DFT results

KYbBr3 [Pm-3m] (+1.5% biaxial strain in the (111) plane, other dimensions held) was studied in ωB97X (remark: 4f levels left out), where its computed E$_{gap}$ equals 9.3 eV.

Bi$_4$Sb$_2$Te$_9$ [Cm] was studied in HSE06+D3(BJ), where its computed E$_{gap}$ equals 0.7 eV.

Within LDA, PdIr$_5$ [P4/mmm] (on the lattice of Pt5Pd) is found to have a computed E$_{gap}$ of 0.0 eV.

Within HSE06, Sc3Hf2TaIr6 [Cmmm] is found to have a computed E$_{gap}$ of 0.0 eV.

In experiments on SrPbO3 (Pnma), the band gap is 1.76 eV (optical). Within r2SCAN, strontium plumbate [Pm$\bar{3}$m] is found to have a computed E$_{gap}$ of 0.0 eV.

Within HSE06, CdZn5Se4Te2 [P31m] is found to have a computed E$_{gap}$ of 1.9 eV.

Experiment gives unstrained Mg2PN3 (Cmc21) a band gap of 5.0 eV (powder, diffuse reflectance). wurtzite-derived Mg$_2$PN$_3$ (+1.5% uniaxial strain along [001]) was studied in RS-DDH, where its computed E$_{gap}$ equals 5.7 eV.

Within HSE06, KCsI$_2$O$_6$ [Pm] is found to have a computed E$_{gap}$ of 4.2 eV.

Within HSE06, HfTiAsSb [P3m1] (P3m1 order with 38% unlike pairs) is found to have a computed E$_{gap}$ of 0.0 eV.

In the lab, unstrained SbSeBr (SbSI type, Pnma) shows a band gap of 1.84 eV. Within LDA, antimony selenobromide [P6$_3$mc] (on the lattice of SbSeCl) is found to have a computed E$_{gap}$ of 0.7 eV.

InGaPAs [P222$_1$] was studied in GW (G0W0 from r2SCAN), where its computed E$_{gap}$ equals 1.2 eV.

C8H6Se2 [P21/c] (at 1.5 GPa) was studied in rVV10, where its computed E$_{gap}$ equals 2.1 eV.

Nb$_2$SrBa$_3$O$_9$ [P$\bar{3}$m1] (+1.2% uniaxial strain along [11-20]) was studied in HSE06, where its computed E$_{gap}$ equals 4.4 eV.

Experimentally, PbSe (halite, Fm-3m) has a band gap of 0.27 eV. CsCl-type lead selenide was studied in SCAN, where its computed E$_{gap}$ equals 0.0 eV.

Measurements on RhGe4 (P3121) find a band gap of 0 eV (hexagonal, a metal, no gap). RhGe4 [P3121] was studied in HSE06, where its computed E$_{gap}$ equals 0.0 eV.

Te2SeSO8 [#8] was studied in HSE06, where its computed E$_{gap}$ equals 4.2 eV.

Within HSE06, Ag5BiO5 [C2/m] (+1.6% biaxial strain in the (001) plane) is found to have a computed E$_{gap}$ of 0.0 eV.

Co$_8$MoNb$_2$Ta [P3m1] was studied in PBEsol+DMFT, where its computed E$_{gap}$ equals 0.0 eV.

Within r2SCAN+D3(BJ), VTa$_2$TiS$_8$ [P2/m] is found to have a computed E$_{gap}$ of 0.0 eV.

Within PBEsol, Cs3KRb2Se6 [Imm2] (on the lattice of Cs3KRb2S6) is found to have a computed E$_{gap}$ of 1.2 eV.

Within GW (G0W0 from r2SCAN), ZnSnSe$_2$ [P6$_3$mc] is found to have a computed E$_{gap}$ of 1.2 eV.

BiTeSe$_3$ [P2$_1$/m] (at 6 GPa) was studied in PBEsol (remark: doubtful: it relaxed to a cell whose proportions differ from the given one's by over 8%), where its computed E$_{gap}$ equals 0.0 eV.

As measured, unstrained Si3N4 (Fd-3m) has a band gap of 4.85 eV (powder, soft X-ray emission and absorption). cubic silicon nitride (+1.6% uniaxial strain along [110], other dimensions held) was studied in mTASK, where its computed E$_{gap}$ equals 4.9 eV.

Within HSE06+D3, MgSnO2 [Imma] is found to have a computed E$_{gap}$ of 2.4 eV.